compound; symmetry; case; observed; theory; remark; result
MnS (manganese sulfide); Cmc21; -; MnS (Fm-3m): ordered moment 4.54 μB (for Mn, at 4.2 K, by neutron diffraction); optB88-vdW; -; max. atomic spin moment ms 4.068 Bohr magnetons
GaAl5As6 (gallium aluminum arsenide); Pm; -; -; PBEsol; -; average distance d_avg from As to the 4 nearest atoms 2.459 angstrom
MoSeTe; P-3m1; freestanding sheet, thickness 1 layer; -; r2SCAN+D3(BJ); -; direction-averaged hole mass mh (harmonic mean) 0.760 m_0
NbW2S3Se3; -; freestanding sheet; -; PBEsol; -; DOS near EF (about ±0.4 eV) 0.360 states/eV per atom
fcc Au; -; -; -; PBEsol; -; DOS near EF (about ±0.4 eV) 0.303 states/eV per atom
Cd3SeS2(110) surface; Cmc21; 12.6-Å-thick slab; -; PBEsol; -; IP 6.0 eV
cubic CaTiO3; Pm-3m; neutral oxygen vacancy (V_{O}), 40-atom supercell; undoped CaTiO3 (Pnma): band gap 3.6 eV (approximate); r²SCAN; -; "calculated largest Eg near the Fermi energy 2.596 eV; calculated highest occupied to lowest unoccupied eigenvalue gap 0.000 eV"
ordered Cd0.5Mg0.25Zn0.25Se0.375Te0.625; Pm; -; -; r²SCAN; -; "mass density 5.109 g/cm^3; mean distance to the closest neighbouring atom 2.634 angstrom; length of lattice vector a 7.657 angstrom; lattice constant b 4.421 angstrom; lattice parameter c 14.66 angstrom; ∠(a, c) of the conventional cell 99.99 degrees"
In3AsP2; Cc; -; -; r2SCAN+rVV10; -; mean atomic volume 26 Å³/atom
Zr-Ti-Nb compound Zr2Ti3Nb; P-6m2; -; -; PET-OMAD-S (machine-learned potential); -; "stiffness matrix element C11 168.7 GPa; stiffness matrix element C12 92.80 GPa; stiffness matrix element C13 68.21 GPa; stiffness matrix element C33 162.6 GPa; stiffness matrix element C44 -0.94 GPa; Γ-point frequency of the computational cell's topmost phonon branch 250.8 1/cm"
ThTiB4 (thorium titanium boride); Cmmm; lanthanum substitutional on thorium (La_{Th}), 1-in-4 replacement; -; r2SCAN+SOC; -; DOS near EF (about ±0.4 eV) 0.347 states/eV per atom
B1 ZrN; -; carbon substitutional on nitrogen (C_{N}), 6.25% C substitution; -; PBE; -; "length of lattice vector a 4.592 angstrom; mean distance between the dopant and its 6 nearest neighbours 2.282 angstrom; relative change in volume per atom 0.485 %"
Ag5CdSn2; Pmm2; Mg substituting for Cd, 1 in 4; -; BLYP; -; DOS near EF (about ±0.4 eV) 0.261 states/eV per atom
TiSeTe; P-6m2; antimony substitutional on tellurium (Sb_{Te}), 1-in-8 replacement; -; LDA; -; DOS near EF (about ±0.4 eV) 0.724 states/eV per atom
CdPSe3; R-3; -; -; rev-vdW-DF2; -; mean atomic volume 25 Å³/atom
Ni3C (nickel carbide); R-3c; (10-10) surface, 5.2-Å-thick slab; -; PBEsol; -; "mean distance to the closest neighbouring atom 1.798 angstrom; film thickness measured between the outermost atomic centers 3.848 angstrom; shortest interatomic distance 1.760 angstrom"
3R-GaSe; -; freestanding sheet, 2 layers thick; GaSe (phase not stated): ionisation energy 5.4 eV; HSE06+D4; -; IP 6.0 eV
Ti5Ni3Si8 (titanium nickel silicide); Pm; -; -; PBEsol; -; ΔEf -0.6 eV/atom
rutile SnO2(100) surface; P42/mnm; 7.2-Å-thick slab; SnO2 (P42/mnm): ionisation energy 8.6 eV; PBEsol; -; IP 8.0 eV
NbSe2; P63/mmc; neutral Se vacancy, 24-atom cell; -; LDA; doubtful; DOS near EF (about ±0.4 eV) 0.573 states/eV per atom
GaAlN2; P3m1; Ge substituting for Al (site 2 of 3), 1 in 12; -; r²SCAN; -; "length of lattice vector a 3.157 angstrom; lattice parameter c 15.34 angstrom; mean distance between the dopant and its 4 nearest neighbours 1.946 angstrom; relative change in volume per atom 1.127 %"
zincblende AlSb; -; -; formation enthalpy -0.26 eV/atom (cubic, 298 K); r²SCAN; -; ΔEf -0.3 eV/atom
Cu2InAlO4; P-3m1; (10-10) surface, 13.3 Å film; -; PBEsol; -; IP 4.9 eV
ordered Ga0.75Al0.125In0.125N; Cm; -; -; GFN1-xTB (tight binding); -; mean atomic volume 13 Å³/atom
ScInGa2O6; Cm; -; -; MACE-MPA-0+D3(BJ) (machine-learned potential); -; "transverse elastic wave velocity in the polycrystal 2.091 km s⁻¹; Debye temperature from elastic wave velocities 308.8 K"
In2Ga3Sb5; Imm2; (100) surface, 8.9 Å film; bulk Ga0.6In0.4Sb (alloy, F-43m): band gap 0.4 eV (polycrystal, 300 K, electrical and optical); PBEsol; -; calculated band gap 0.6 eV
ordered Sn0.5Si0.5O2; Pc; -; -; r²SCAN; -; "length of lattice vector a 5.236 angstrom; lattice constant b 5.303 angstrom; lattice parameter c 9.075 angstrom; ∠(a, c) of the conventional cell 125.2 degrees"
In2GaAl2As5; R3m; (11-20) surface, 6.2 Å film; -; r²SCAN; -; calculated band gap 0.7 eV
PdS2 (palladium sulfide); Pbca; (010) surface, 5.6-Å-thick slab; bulk PdS2 (Pbca): band gap 0.7 eV; LDA; -; calculated band gap 0.6 eV
WPdSi; Fmm2; -; -; PBE; -; "mass density 12.15 g/cm^3; mean distance to the closest neighbouring atom 2.562 angstrom; average distance d_avg from Pd to the 10 nearest atoms 2.757 angstrom"
Cu2Sb; P4/nmm; -; formation enthalpy -12 kJ/mol (thermochemical compilation); PBE; -; ΔEf 0.0 eV/atom
α-Si3N4; P31c; boron substitutional on silicon (B_{Si}) (site 2 of 2), 1-in-12 replacement; -; WC; doubtful; "total spin moment ms of the cell 0.452 Bohr magnetons; max. atomic spin moment ms 0.075 Bohr magnetons"